B3LYP run on wolframite-type ZnWO4 finished: a-axis length = 4.732 Å, cell parameter along the b axis = 5.834 Å, c-axis lattice parameter = 4.950 Å, unit-cell angle β = 90.95 deg; vs measured: a = 4.68, b = 5.712, c = 4.933 Å (wolframite, powder x-ray diffraction, on the paper's own axes)